Calculated properties

Compound; Space group; Case; Functional; Remark; Result; expt.
HfSiC₂; P3m1, trigonal; -; GGA-PBE; -; "lattice constant a 3.314 angstrom; length of lattice vector c 16.70 angstrom; mass density 7.228 g/cm^3; mean nearest-neighbour distance 1.997 angstrom; shortest Si–neighbor distance in the first coordination shell 1.887 angstrom; first-shell Si bond distance (max.) 2.007 angstrom"; -
ZrCrN₂; P-6m2, hexagonal; -; AM05; doubtful; average vF 2.578 10⁵ m/s; -
Cd3ZnS4; Cm; -1.2% uniaxial strain along [100]; HSE06@PBE; -; calculated Eg (direct) 2.252 eV; -
clinopyroxene MgGeO₃; -; +1.2% [001] uniaxial strain; GGA-PBEsol; doubtful; "mean nearest-neighbour distance 1.807 angstrom; shortest Ge–neighbor distance in the first coordination shell 1.715 angstrom"; -
Ge₂Bi₂Te₅; R3m, rhombohedral; +1% biaxial strain parallel to (0001); rev-vdW-DF2; -; calculated Eg (direct) 0.350 eV; -
β-MnSe; -; -; MACE-MPA-0 (machine-learned potential); not the ground state; cell volume per atom 27 Å3/atom; volume 24.64 Å³/atom (diffraction)
Mn₃CuAs₂; P4mm, tetragonal; +2.4% [110] uniaxial strain; PET-OMat-S (machine-learned potential); -; cell volume per atom 14 Å3/atom; -
CdV3O7; R-3; -; PBE+U; -; "lattice constant a 7.873 angstrom; length of lattice vector c 16.24 angstrom"; -
LiNaO; P4/nmm, tetragonal; (001)-plane biaxial strain: -2.4%, cell clamped out of plane; GGA-PBEsol; -; "mean nearest-neighbour distance 2.094 angstrom; shortest Na–neighbor distance in the first coordination shell 2.352 angstrom; first-shell Na bond distance (max.) 2.988 angstrom"; -
MgCd2ZnS4; P3m1; -3.6% uniaxial strain along [11-20], other dimensions held; HSE06@PBE; -; calculated Eg (direct) 2.620 eV; -
In₃Ga₅Te₃Se₅; P3m1, trigonal; -; r2SCAN+rVV10; -; calculated band gap Eg 0.2 eV; -
WN; P63mc; +2.4% biaxial strain in the (10-10) plane; GGA-PBEsol; -; cell volume per atom 12 Å3/atom; unstrained WN (P-6m2): volume 10.23 Å³/atom (diffraction)